We ran MACE-MPA-0 (machine-learned potential) on Cs2CaCd2Te4 (space group C2/m) and found that its shear modulus (Hill average) is 9.31 GPa, its Young's modulus (Hill average) is 23.18 GPa, its Poisson's ratio (Hill average) is 0.245, its longitudinal speed of sound in a polycrystal is 2.397 km/s, its transverse speed of sound in a polycrystal is 1.394 km/s and its elastic Debye temperature is 134.5 K. When Ag1 F5 Fr1 (space group #12) (biaxially strained by +2% in the (010) plane, cell otherwise fixed) is calculated with PBEsol (remark: without LO-TO splitting), the highest zone-center phonon frequency is 593 cm-1. We ran r²SCAN on cristobalite-type BAsO4 (space group I-4) (+1.2% biaxial strain in the (110) plane) and found that its strain normal to the (110) plane is -0.795 %. When Sn3O4 (space group P21/c) is calculated with rVV10, the lowest optical phonon at the zone centre (negative if imaginary) is 70.46 cm⁻¹. When t-lanthanum vanadate is calculated with HSE06, the volume is 15.1 Å³/atom. Measurements on LaVO4 (P21/c) find a volume of 13.90 Å³/atom (293 K, diffraction). We ran r²SCAN on LiMgBi (space group P63mc) and found that its lattice constant a is 4.755 Å, its lattice constant c is 7.895 Å, its density is 5.161 g/cm³ and its mean distance to the nearest neighbour is 2.902 Å. When Ba2Zn2Sb2O (space group P63/mmc) is calculated with r²SCAN, the calculated band gap is 0.86 eV. When Ga2O3 (space group Ia-3) (at 1.5 GPa) is calculated with PBEsol, the static dielectric constant is 12.8. Experiment gives Ga2O3 (C2/m) at ambient pressure a static permittivity of 10 (approximate). When Fe2 La2 Ru1 Si6 Y1 (space group #12) is calculated with WC, the calculated band gap is 0.00 eV. We ran MACE-MPA-0 (machine-learned potential) on Gd5AsSb4 (space group I4/mmm) and found that its volume is 29.8 Å³/atom. When Ga2Hf2O7 (space group C2/m) is calculated with PBEsol, the mean electron effective mass is 0.41 m_e. We ran r²SCAN on α-TeO2 (space group P41212) (-1.2% uniaxial strain along [100]) and found that its static dielectric constant is 21.1. As measured, unstrained TeO2 (P41212) has a static permittivity of 23.4 (single crystal, 298 K). We ran LDA on TaVPt2Al2 (space group P-4m2) and found that its shear modulus (Hill average) is 75.57 GPa, its Young's modulus (Hill average) is 199.6 GPa, its elastic constant C11 is 298.3 GPa, its elastic constant C12 is 110.9 GPa, its elastic constant C13 is 146.7 GPa and its elastic constant C33 is 263.8 GPa. We ran PBEsol on MoAu2Cu (space group P4/mmm) and found that its lowest optical phonon at the zone centre (negative if imaginary) is 80.30 cm⁻¹. When Ag1 Au2 Cu1 In2 (space group #5) is calculated with PBEsol, the formation energy is -0.09 eV/atom. When BaNi2P2 (space group I4/mmm) (at 1.5 GPa) is calculated with CHGNet 0.3.0 (machine-learned potential) (remark: without LO-TO splitting), the highest zone-center phonon frequency is 276 cm-1. When tetragonal zircon bismuth vanadate is calculated with G0W0+BSE, the binding energy of the lowest direct exciton is 0.469 eV, the energy of the lowest bright exciton is 3.655 eV and the refractive index at 589 nm with excitons is 2.380. As measured, BiVO4 (phase not stated) has a refractive index of 2.45 (single crystal, at 670 nm, mean refractive index). We ran r²SCAN on Lu1 Zr3 (space group #187) and found that its formation energy is 0.02 eV/atom. When Ti1 Zn5 (space group #65) (lattice parameters set to HfZn5 values) is calculated with r2SCAN+SOC, the density of states within about 0.2 eV of the Fermi level is 0.460 states/eV per atom. When nitrogen (space group #2) (at a pressure of 2 GPa) is calculated with r2SCAN+D3(BJ) (remark: doubtful), the lattice constant a is 3.552 Å, the lattice constant b is 3.647 Å, the lattice constant c is 4.958 Å, the density is 1.461 g/cm³, the mean distance to the nearest neighbour is 1.092 Å and the shortest distance from N to its first shell of neighbours is 1.092 Å. Measurements on N2 (solid) at ambient pressure find a density of 1.026 g/cm³ (solid). We ran PBEsol+D3 on sodium telluride (space group #129) and found that its volume is 28.5 Å³/atom. In experiments on Na2Te (Fm-3m), the volume is 32.42 Å³/atom (diffraction). When Au1 C1 Nb2 (space group #166) is calculated with r²SCAN, the resistivity from phonons at 300 K (in the basal plane) is 25.71 μΩ cm, the resistivity from phonons at 300 K (along c) is 40.85 μΩ cm, the electron-phonon coupling constant λ is 0.689 and the electrons' mean free path at 300 K is 4.243 nm. When ordered In0.75Ga0.25Te0.25Se0.5S0.25 (space group #8) is calculated with rVV10, the shear modulus (Hill average) is 12.87 GPa, the Young's modulus (Hill average) is 33.13 GPa, the highest zone-centre vibration of the computed cell is 252.1 cm⁻¹, the energy of mixing from In4TeSe2S and Ga4TeSe2S in the Cm structure is 27.47 meV/atom and the Poisson's ratio (Hill average) is 0.287. When Rh5 W3 (space group #38) is calculated with r²SCAN, the volume is 14.3 Å³/atom. When Al1 Cu1 (space group #221) is calculated with LDA, the density of states within about 0.2 eV of the Fermi level is 0.308 states/eV per atom and the mean Fermi velocity is 8.903 10⁵ m/s. We ran r²SCAN on Cl6 Fr1 Ru1 (space group #148) (remark: not the ground state) and found that its net magnetic moment is 0.38 μB/atom. When B4 In1 P5 (space group #44) is calculated with GFN1-xTB (tight binding) (remark: doubtful: it relaxed to a cell whose proportions differ from the given one's by over 8%), the density of states within about 0.2 eV of the Fermi level is 0.251 states/eV per atom. We ran PET-OMat-S (machine-learned potential) on monoclinic tungsten diphosphide ((100) in-plane biaxial strain of +3%) and found that its energy relative to the unstrained cell is 27.23 meV/atom and its mean in-plane stress, positive in tension is 9.424 GPa. We ran LDA on Ag3 Cu1 (space group #139) and found that its volume is 14.9 Å³/atom. We ran r²SCAN on CdIn2SeTe3 (space group P1) and found that its formation energy is -0.56 eV/atom. When F6 Mo1 Sb1 (space group #148) is calculated with r²SCAN, the largest spin moment on one atom is 1.997 μB. When Ga2TeS (space group P63mc) (at 4 GPa) is calculated with LDA, the lowest optical phonon at the zone centre (negative if imaginary) is 29.72 cm⁻¹.